First-principles data

compound	symmetry	system	theory	K0 [GPa]	measured
rock-salt CaS	-	+1.2% uniaxial strain along [001]	PBEsol	60	unstrained CaS (Fm-3m): bulk modulus 64 GPa
zinc-blende GaP	F-43m	at 4 GPa	PBEsol	102	GaP (F-43m) at ambient pressure: bulk modulus 89.3 GPa
TaW2N3	P-62m, #189	-	MACE-MPA-0 (machine-learned potential)	462	-
cristobalite-like BPO4	-	-	PBEsol	56	bulk modulus 56 GPa (powder, high-pressure X-ray diffraction)
AlB2-type NbB2	-	-	PBEsol	302	-
zircon-type LuPO4	-	at 12 GPa	PET-OMAD-S (machine-learned potential)	226	LuPO4 (I41/amd) at ambient pressure: bulk modulus 169.3 GPa (Hill average of elastic constants measured by Brillouin scattering)
InYAl2N4	I-4	-	PET-MAD-S 1.6 (machine-learned potential)	157	-
HfWNbC3	P3m1, #156	-	PET-OMAD-S (machine-learned potential)	287	-